DFT results

* Bi2 Mn1 O6 Ti1 in P1, #1: r²SCAN+U shear modulus 32 GPa, E-modulus 83 GPa
* Fe6 La1 Ni2 Sb24 Tl1 in R-3, #148: r2SCAN meta-GGA shear modulus 65 GPa, E-modulus 158 GPa
* Na3Li2SrNbNiAs4 in Pm: r²SCAN+rVV10 shear modulus 21 GPa, E-modulus 49 GPa
* Co2O3 in R-3c: r²SCAN+U shear modulus 172 GPa, E-modulus 428 GPa
* Cd1 Gd2 O4 in Fd-3m, #227: r2SCAN meta-GGA shear modulus 48 GPa, E-modulus 127 GPa
* K3 Na1 O6 Sn4 in R3, #146: r²SCAN+rVV10 shear modulus 21 GPa, E-modulus 51 GPa
* Mn5Ti3GeO18 in Cm: r2SCAN meta-GGA shear modulus 80 GPa, E-modulus 210 GPa
* Hg1 S2 Tl2 in P-1, #2: r²SCAN+rVV10 shear modulus 7 GPa, E-modulus 19 GPa
* Ba1 O8 Re2 in P31m, #157: r2SCAN meta-GGA shear modulus 13 GPa, E-modulus 34 GPa
* Cu1 Li1 O2 in R-3m, #166: r²SCAN+U+rVV10 shear modulus 85 GPa, E-modulus 211 GPa
* As3 Cs1 Pt10 in Amm2, #38: r2SCAN meta-GGA shear modulus 43 GPa, E-modulus 113 GPa
* cinnabar-type HgSe: r²SCAN+rVV10 shear modulus 14 GPa, E-modulus 36 GPa [measured: HgSe (F-43m): shear modulus = 14.8 GPa (isotropic average of measured elastic constants)]